- FeB-type hafnium monosilicide (Pnma): PBEsol volume 16.7 Å3/atom; vs expt.: volume = 16.97 Å³/atom (diffraction)
- monoclinic YSc4AlN6 (Cm): r²SCAN mh* (harmonic average over directions) 0.372 m_0
- monoclinic ordered Ga0.5Al0.5As (Cm), +2% biaxial strain in (001), no Poisson relaxation: r²SCAN mh* (harmonic average over directions) 0.211 m_0, E_strain 9.384 meV atom⁻¹, average in-plane normal stress (+ tensile, − compressive) 3.236 GPa
- orthorhombic MnRh2NiAl4 (Cmmm): SevenNet-l3i5 (machine-learned potential) min. optical phonon freq. at Γ (imag. as negative) 83.39 cm^-1
- triclinic Mn3OF5 (P-1): PBE (remark: not the ground state) net spin moment 1.56 μB/atom
- tetragonal Pb2OSe (P-4m2): rev-vdW-DF2 formation energy per atom -0.44 eV per atom
- SrCaAl2O6 (P4/mmm), -1.5% uniaxial strain along [001]: MACE-MPA-0 (machine-learned potential) E_strain 1.359 meV atom⁻¹, uniaxial tensile stress (negative in compression) -2.669 GPa
- rhombohedral ordered Ge0.1Si0.9 (R3m): GFN1-xTB (tight binding) volume 22.2 Å3/atom